Computed values

Formula	Symmetry	System	experiment	Method	Remark	Result
MgCd4O5	R-3m	-	-	r²SCAN	-	mean atomic volume 12.4 Å³/atom
MoW	Cmmm, No. 65	+1.6% biaxial strain parallel to (100)	-	GGA-PBEsol	-	mean atomic volume 15.9 Å³/atom
PbSnBa2O6	P4/mmm, No. 123	-	-	MACE-MPA-0 (machine-learned potential)	-	bulk modulus 113 GPa
Hf2CTa	Imm2	-	-	GGA-PBEsol	-	mean atomic volume 16.2 Å³/atom
PbZnCl6	-	free-standing 2D crystal	-	DFT-LDA	-	IP 8.12 eV
CuCo	R-3m, No. 166	-	-	PET-OMat-S (machine-learned potential)	-	formation energy from the elements 0.14 eV atom⁻¹
Ga4Ag3	I4/mmm, No. 139	-	-	GGA-PBEsol	-	DOS near EF (about ±0.2 eV) 0.280 states/eV per atom
Mg4SnSiO8	P3m1	on the lattice of Mg4GeSiO8	-	GGA-PBEsol	-	minimum optical phonon frequency ω_min at the Γ point (imaginary modes negative) 99.31 1/cm; mean high-frequency relative permittivity 3.228; zero-frequency electronic refractive index (directional average) 1.797; double refraction (ne − no) 0.051
CSi5	C2/m, No. 12	-	-	PET-OMat-S (machine-learned potential)	-	mean atomic volume 16.8 Å³/atom
Pt3CoSi8	Cmmm, No. 65	-	-	MACE-MPA-0 (machine-learned potential)	without LO-TO splitting	highest Γ-point phonon frequency 334 1/cm
SiO2	P6222, No. 180	-3% uniaxial deformation along [1-100]	unstrained SiO2 (P6222): volume = 13.23 Å³/atom (diffraction)	non-SCC DFTB (tight binding)	-	mean atomic volume 12.9 Å³/atom
NbTaCN	Pm, No. 6	-	-	GGA-PBE	-	mean atomic volume 13.7 Å³/atom
MgCsF3	Pm-3m, No. 221	-	-	r²SCAN	-	formation energy from the elements -3.48 eV atom⁻¹
Sn2GeSiO8	C2, No. 5	-1.5% uniaxial deformation along [100]	-	GGA-PBEsol	-	calculated band gap Eg 2.61 eV
MgSiN2	R3m, No. 160	-	-	DFT-LDA	-	mean atomic volume 10.6 Å³/atom
In3As2Sb	P1, No. 1	+1.5% biaxial strain parallel to (010)	-	r²SCAN	-	strain energy per atom 4.378 meV/atom; average in-plane normal stress (+ tensile, − compressive) 1.519 GPa
Al2SiO5	Cmcm	-	Al2SiO5 (Pnma): band gap = 9.1 eV (single crystal, XPS valence edge plus core-level electron energy loss onset)	DFT-LDA	-	calculated band gap Eg 5.71 eV
AgH4SbO4	P2/m	-	-	PBE+D3(BJ)	-	conduction-band effective mass 0.59 m0
SnTiBa2O6	Pmm2, No. 25	-1% biaxial strain parallel to (001)	-	GGA-PBE	-	calculated direct band gap 2.411 eV
MoWNb2S8	Cm, No. 8	-1.2% biaxial strain parallel to (100)	-	PBE+D3(BJ)	-	a 11.91 angstrom; unit-cell edge length b 3.193 angstrom; lattice parameter c 11.09 angstrom; density ρ 5.757 g cm⁻³; average nearest-neighbor distance 2.410 angstrom; min. Mo–1NN distance 2.402 angstrom
TaSbO5	I4mm, No. 107	under 4 GPa pressure	-	GGA-PBEsol	-	calculated direct band gap 2.050 eV
zinc-blende MgSe	F-43m	-	-	vdW-DF-cx	-	transverse elastic wave velocity in the polycrystal 2.202 km s⁻¹; elastic Debye temperature θD 245.4 K
GaS	P63/mmc, No. 194	starting from the wurtzite structure	GaS (hexagonal (lamellar), P63/mmc): density = 3.86 g/cm³	PBE+D3(BJ)	-	density ρ 3.970 g cm⁻³; average nearest-neighbor distance 2.534 angstrom; a 4.388 angstrom; lattice parameter c 5.105 angstrom; shortest Ga–X distance (X any atom) 2.534 angstrom
Ba2FeVO6	Pmm2	-	-	DFT-LDA	doubtful: it includes the strain energy of another functional's geometry	formation energy from the elements -2.88 eV atom⁻¹